Computed values

Within r2SCAN+rVV10, α-potassium nitrate (space group No. 62) is found to have a calculated smallest direct gap of 3.45 eV.
orthorhombic barium bromide was studied in MS2, where its calculated smallest direct gap equals 4.80 eV.
calomel (mercury(I) chloride) was studied in optB88-vdW, where its calculated smallest direct gap equals 2.87 eV.
Experiment gives CsYHgSe3 (Cmcm) a band gap of 2.54 eV (single crystal, (001) face, single-crystal optical absorption). Within DD-r2SCANH with spin-orbit coupling, CsYHgSe3 (space group Cmcm) (on the r2SCAN+rVV10 structure) is found to have a calculated smallest direct gap of 2.75 eV.